DFT results

2H delafossite copper indium oxide was studied in DFT (PBEsol), where its atomic volume equals 13.6 Å³ per atom. Measurements on CuInO2 (R-3m) find a volume of 13.60 Å³/atom (diffraction). SnSi2CGe2 (Imm2) ((010) plane strained biaxially by -1.2%) was studied in PET-OMAD-S (machine-learned potential), where its strain energy E_s equals 3.270 meV per atom and its average in-plane normal stress (+ tensile, − compressive) equals -2.312 GPa. Within DFT (PBE), a sheet of SnSSe (remark: without LO-TO splitting) is found to have a highest phonon wavenumber at q = 0 (without LO–TO splitting) of 311 1/cm. Within SevenNet-l3i5 (machine-learned potential), Sr2AsF (P4/mmm) is found to have an arithmetic mean of the Voigt and Reuss shear moduli of 21.33 GPa, a Hill Young's modulus E_H of 54.57 GPa, a second-order elastic constant C11 of 75.64 GPa, a second-order elastic constant C12 of 36.81 GPa, a second-order elastic constant C13 of 16.77 GPa and a second-order elastic constant C33 of 80.15 GPa. Within PET-MAD-S 1.6 (machine-learned potential), ordered Cd0.5Hg0.5Te (P3m1) (P3m1 site ordering, fraction of unlike pairs = 50%) is found to have an atomic volume of 35.4 Å³ per atom. NbMoS4 (P-6m2) (+1% biaxial strain in the (0001) plane) was studied in DFT-LDA, where its atomic volume equals 17.8 Å³ per atom. Within PET-OMat-S (machine-learned potential), RuPb2TaO6 (Fm-3m) is found to have a bulk modulus K of 177 GPa. Within DFT (PBE), ordered Zr0.5Ti0.5SiO4 (P321) (P321 site ordering, fraction of unlike pairs = 0%) is found to have an atomic volume of 19.9 Å³ per atom.